| Compound | Symmetry | Case | Method | Result | expt. |
|---|---|---|---|---|---|
| RbFeCl3 | P63/mmc | +1% biaxial strain in the (0001) plane | DFT-r2SCAN | largest local spin magnetic moment μ_spin 3.546 Bohr magnetons; energy difference ΔE with respect to the unstrained lattice 0.725 meV atom⁻¹; average in-plane stress (tensile positive) 0.406 GPa | unstrained RbFeCl3 (P63/mmc): ordered moment 2 μB (for Fe, 1.6 K, neutron powder diffraction) |
| Eu3Pd20As6 | Fm-3m | - | PBE+U | largest local spin magnetic moment μ_spin 6.730 Bohr magnetons | - |
| MnCoOS | Cm | uniaxial strain ε = -2% along [010] | DFT-PBE | largest local spin magnetic moment μ_spin 4.042 Bohr magnetons; energy difference ΔE with respect to the unstrained lattice 1.544 meV atom⁻¹; uniaxial normal stress (compression negative) -1.607 GPa | - |
| MnZnSe2 | P3m1 | - | DFT-r2SCAN | largest local spin magnetic moment μ_spin 4.413 Bohr magnetons | - |